DFT results

[AMSET without the carriers' screening of phonons (r2SCAN's bands fitted to HSE06's, with spin-orbit coupling)] cinnabar-type mercuric telluride, temperature: 300, bands: hse06, carriers: holes, doping: 19: AMSET-calculated hole mobility μh at 300 K = 13 cm²/(V s), second-best-axis μp at 300 K computed with AMSET = 14 cm²/(V s), relative contribution of polar optical phonons to hole scattering in the pure crystal at 300 K = 94 %, inverse hole lifetime due to polar phonons in the impurity-free crystal at 300 K = 118.9 per ps, AMSET carrier mobility at a p-type doping level of 10¹⁹ cm⁻³ and T = 300 K = 13 cm²/(V s), AMSET electrical conductivity at 300 K for a hole concentration of 10¹⁹ cm⁻³ = 20 S/cm [measured: HgTe (F-43m): hole mobility 100 cm²/(V s) (295 K)]
[AMSET without the carriers' screening of phonons (r2SCAN's bands fitted to HSE06's, with spin-orbit coupling)] Ag₂CdSiTe₄ in I4̄2m, no. 121, temperature: 300, bands: hse06, carriers: holes, doping: 19: AMSET-calculated hole mobility μh at 300 K = 116 cm²/(V s), second-best-axis μp at 300 K computed with AMSET = 127 cm²/(V s), relative contribution of polar optical phonons to hole scattering in the pure crystal at 300 K = 96 %, inverse hole lifetime due to polar phonons in the impurity-free crystal at 300 K = 31.9 per ps, AMSET carrier mobility at a p-type doping level of 10¹⁹ cm⁻³ and T = 300 K = 64 cm²/(V s), AMSET electrical conductivity at 300 K for a hole concentration of 10¹⁹ cm⁻³ = 102 S/cm